DFT results

When rock salt CrN is calculated with MS2 (remark: not the ground state), the magnetic moment is 1.38 μB/atom.

We ran DFT-PBE on Sr2MgOsO6 [Fm-3m] (+2.25% shear strain between [110] and [001]) and found that its magnetic moment is 0.19 μB/atom.

When BiMn2Br [P3m1] is calculated with DFT-PBE, the magnetic moment is 0.00 μB/atom.

When Ni3CdO4 [Pm-3m] (+0.5% uniaxial strain along [111]) is calculated with DFT-PBEsol (remark: doubtful), the magnetic moment is 0.19 μB/atom.

When ordered Cr3P0.5As1.5 [Cmc21] is calculated with DFT-PBE, the magnetic moment is 0.40 μB/atom.

When Ga3PtCe [I-4m2] is calculated with WC, the magnetic moment is 0.09 μB/atom.

We ran PBE+U on MnMg2As2O8 [P21/c] and found that its magnetic moment is 0.00 μB/atom.

When Co0.5Mn0.5B (alloy, Pnma) is measured, the saturation moment per atom is 0.4245 μB (VSM). When CoMnB2 [I-4m2] is calculated with DFT (LDA), the magnetic moment is 0.33 μB/atom.

When H12CuSnN2O6 [P-1] (-3% biaxial strain in the (100) plane) is calculated with PBEsol+D3(BJ), the magnetic moment is 0.05 μB/atom.

In the lab, WCoBa2O6 (Fm-3m) shows a saturation moment per atom of 0.21 μB (in a saturating field, 1.6 K, pulsed-field magnetization). We ran DFT (LDA) on double perovskite WCoBa2O6 and found that its magnetic moment is 0.30 μB/atom.

When CuCo [P-6m2] is calculated with BLYP, the magnetic moment is 0.85 μB/atom.

When Al2LaNdSi2 [Imm2] is calculated with DFT-PBE, the magnetic moment is 0.59 μB/atom.